| formula | space group | system | method | result | experiment |
|---|---|---|---|---|---|
| Ga3RhO6 | No. 146 | - | r2SCAN+rVV10 | net magnetization 0.00 Bohr magnetons per atom | - |
| Rb3Fe5O9 | No. 164 | - | r2SCAN+U | maximum on-site magnetic moment 4.01 μB; Js 0.00 T; lowest energy among non-FM spin configurations, referenced to FM -196 meV per magnetic atom | - |
| Cr2TiO5 | C2/c | - | r2SCAN+U | calculated Eg (direct) 2.05 eV | - |
| Sr2CuPdO4 | No. 11 | - | r2SCAN+rVV10 | net magnetization 0.00 Bohr magnetons per atom | - |
| PdCl2 | No. 71 | - | HSE06+D3 | heat of formation -0.64 eV per atom | PdCl2 (phase not stated): formation enthalpy = -199 kJ/mol (298 K) |
| Sr3V2H2O5 | No. 139 | - | r2SCAN | maximum on-site magnetic moment 1.35 μB; Js 0.00 T; modulus of the electron spin polarization P(EF) 0.0 % | - |
| Li4PdPt2O8 | C2/m | - | r2SCAN | net magnetization 0.00 Bohr magnetons per atom | - |
| LaI3 | Cmcm | - | PBEsol | volume per atom 38.4 Å3/atom | - |
| RuIr2B2 | No. 160 | - | PBE | volume per atom 11.3 Å3/atom | - |
| Lu2HfN3Cl | No. 187 | - | r2SCAN+rVV10 | net magnetization 0.00 Bohr magnetons per atom | - |
| rhombohedral InSe | - | - | r2SCAN | heat of formation -0.68 eV per atom | formation enthalpy = -118 kJ/mol, or -0.6115 eV/atom (rhombohedral, 298 K) |
| Y3Ni13B2 | No. 191 | - | r2SCAN | mass per unit volume 7.74 g cm⁻³; signed distance to the hull of all other phases (positive above) 2 meV/atom; cohesive energy Ec 5.14 eV per atom; D(EF) 0.51 per eV per atom | - |
| FeS | No. 150 | - | r2SCAN | heat of formation -0.49 eV per atom | FeS (α, P-62c): formation enthalpy = -95.06 kJ/mol (298.15 K) |
| Cs2TiI6 | No. 225 | - | PBE | volume per atom 46.0 Å3/atom | - |
| LaAcCl6 | No. 11 | - | r2SCAN+rVV10 | net magnetization 0.00 Bohr magnetons per atom | - |
| KCr3S5 | C2/m | transition: Curie | r2SCAN fit to orders | Curie-Weiss temperature from energy mapping -34 K | - |
| YbNi2B2C | I4/mmm | - | r2SCAN | net magnetization 0.00 Bohr magnetons per atom | - |
| Y2Co2Ga | No. 71 | - | r2SCAN | net magnetization 0.48 Bohr magnetons per atom | - |
| PbZrF6 | No. 51 | - | r2SCAN+rVV10 | volume per atom 12.6 Å3/atom | - |
| KMn4AsSe3 | No. 38 | - | HSE06 | calculated Eg (direct) 2.44 eV; mass per unit volume 3.59 g cm⁻³ | - |
| Cs3Mn2F6 | I4/mmm | - | r2SCAN+U | mass per unit volume 4.71 g cm⁻³; signed distance to the hull of all other phases (positive above) 156 meV/atom | - |
| Yb(NO2)2Cl | No. 7 | - | r2SCAN | heat of formation -1.06 eV per atom | - |
| Ac2FeCrO6 | No. 148 | - | r2SCANh | heat of formation -3.05 eV per atom | - |
| KAgPdO2 | Cmcm | - | PBEsol, on the structure from HSE06 | ε∞ (PBEsol) 6.14 | - |
| Li2BeSiS4 | No. 82 | - | HSE06 | net magnetization 0.00 Bohr magnetons per atom | - |
| KTi2F7 | P2/m | - | r2SCAN+U | maximum on-site magnetic moment 0.73 μB; Js 0.00 T; lowest energy among non-FM spin configurations, referenced to FM -13 meV per magnetic atom | - |
| NaLi2AsS4 | No. 31 | - | r2SCAN | net magnetization 0.00 Bohr magnetons per atom | - |
| ReO3 | No. 52 | - | PBE | heat of formation -1.48 eV per atom | ReO3 (Pm-3m): formation enthalpy = -147 kcal/mol (298 K) |
| Ag2CrO4 | No. 62 | start: r²SCAN | GW (G₀W₀@r2SCAN) | calculated Eg 2.27 eV | band gap = 1.8 eV (295 K, optical absorption edge) |
| Ba2PdO2I2 | No. 139 | - | r2SCAN+rVV10 | volume per atom 25.8 Å3/atom | - |
| NaMgH2 | No. 123 | - | r2SCAN | calculated Eg 0.00 eV | - |
| Sillén-type BaBiO2Br | Cmcm | - | r2SCAN+rVV10 | calculated Eg (direct) 3.68 eV | - |